At the GGA-PBE level, rock-salt YN (Fm-3m) shows a bulk modulus B of 160 GPa.

At the MACE-MPA-0 (machine-learned potential) level, Pb<sub>2</sub>SSe (P3m1) shows an elastic constant C<sub>11</sub> of 41.02 GPa, an elastic constant C<sub>12</sub> of 44.54 GPa, an elastic constant C<sub>13</sub> of 6.77 GPa, an elastic constant C<sub>33</sub> of 64.13 GPa and an elastic constant C<sub>44</sub> of 9.53 GPa.

According to PET-MAD-S 1.6 (machine-learned potential), CsRbCd<sub>2</sub>F<sub>6</sub> (Fm-3m) has a ΔH<sub>f</sub> of -2.74 eV/atom.

At the r²SCAN+D3(BJ) level, Sb<sub>2</sub>Te<sub>3</sub> (R-3m) shows a computed highest occupied to lowest unoccupied eigenvalue gap of 0.000 eV.

At the GGA-PBEsol level, CaIn<sub>2</sub>O<sub>4</sub> (Fd-3m) shows an a of 9.278 Å.

According to RPBE, NbCd<sub>3</sub> (Pm-3m) has a N(E) within ~0.2 eV of E<sub>F</sub> of 0.419 states/eV per atom and a ⟨v<sub>F</sub>⟩ of 4.815 10⁵ m/s.

According to GGA-PBE, the (001) surface of wolframite-type ScTaO4 (P2/c) (5.1 Å film) has a surface energy of 1.15 J m-2.

At the SevenNet-0 (machine-learned potential) level, FeAs<sub>4</sub> (C2/c) shows a mean atomic volume of 18.3 Å^3/atom.

At the GGA-PBE level, a neutral antimony-on-indium antisite (SbIn) (next to 1 P and 3 Sb) in In<sub>2</sub>Ga<sub>4</sub>PSb<sub>5</sub> (Pm) (24-atom cell, from the pure elements) shows a ΔE<sub>f</sub> of 1.25 eV.

At the r²SCAN+D3(BJ) level, a sheet of CdI2-type MgI2 (P-3m1) (2 layers) shows a cleavage energy E<sub>cl</sub> of 0.19 J m-2.

According to PET-OMat-S (machine-learned potential), tin replacing titanium (SnTi) in Ba<sub>2</sub>ZrTiO<sub>6</sub> (P4mm) (1 in 4) has an energy of substitution of 4.50 eV.

At the r2SCAN meta-GGA level, a (10-11) slab of Fe<sub>2</sub>O<sub>3</sub> (R-3c) (5.8 Å film) (remark: doubtful) shows a WF of 5.21 eV. Experiment gives Fe2O3 (γ, spinel type, Fd-3m) a work function of 3.9 eV.

According to PBE0@PBE, a (10-10) slab of MgS (P6<sub>3</sub>mc) (10.4 Å film) has an electron affinity χ of 2.97 eV.

At the HSEsol level, a (110) slab of LaTaO<sub>4</sub> (C2/m) (7.7 Å film) shows a VBM depth below vacuum of 7.26 eV.

At the GGA-PBEsol level, a (11-20) slab of Ga<sub>2</sub>Al<sub>2</sub>As<sub>3</sub>Sb (R3m) (10.2 Å film) shows a VBM depth below vacuum of 4.92 eV.

At the r2SCAN meta-GGA level, a (001) slab of body-centered tetragonal In (11.2 Å film) shows a WF of 4.10 eV. In the lab, In (I4/mmm) shows a work function of 4.12 eV.

According to GGA-PBE, a (11-20) slab of hexagonal LiO (P6<sub>3</sub>/mmc) (4.7 Å film) has a VBM depth below vacuum of 4.42 eV.

According to PBE+D3(BJ), a 2D form of ZnGa<sub>2</sub>P<sub>2</sub>I<sub>2</sub> (remark: doubtful) has a VBM depth below vacuum of 5.51 eV.

According to LDA+U, the (110) surface of zinc-blende ZnSe (F-43m) (16.2 Å film) (remark: doubtful: it includes the strain energy of another functional's geometry) has a surface energy of 0.53 J m-2. In experiments on it, the surface energy is 0.6 J/m² ((110) face, fracture energy, fracture experiments).

At the r2SCAN meta-GGA level, gallium replacing aluminum (GaAl) in Nb<sub>4</sub>AlC<sub>3</sub> MAX phase (16.7% Ga) shows an a of 3.142 Å, a c lattice constant of 24.23 Å, a ⟨d<sub>NN</sub>⟩ (dopant site, 12-fold coordination) of 3.010 Å and a per-atom volume change ΔV/V<sub>0</sub> of -0.075 %.

According to HSE06@PBE, a (010) slab of beta-Ga<sub>2</sub>Se<sub>3</sub> (5.8 Å film) has a computed E<sub>gap</sub> of 2.26 eV. In experiments on bulk Ga2Se3 (β, Cc), the band gap is 1.98 eV (300 K, indirect, optical absorption).

According to r2SCAN meta-GGA, a (001) slab of Ni<sub>3</sub>In<sub>2</sub>Sb<sub>2</sub> (C2/m) (15.4 Å film) (remark: doubtful: it includes the strain energy of another functional's geometry) has a surface energy of 0.97 J m-2.

According to PET-OMat-S (machine-learned potential), Ni<sub>2</sub>CuAu<sub>5</sub> (P2/m) has a mean atomic volume of 15.6 Å^3/atom.

According to DFT-LDA, a neutral vacant silicon site (VSi) (site 1 of 2) in SnSi<sub>3</sub>O<sub>8</sub> (Immm) (36-atom cell, from the pure elements) (remark: doubtful: it includes the strain energy of another functional's geometry) has a ΔE<sub>f</sub> of 14.43 eV.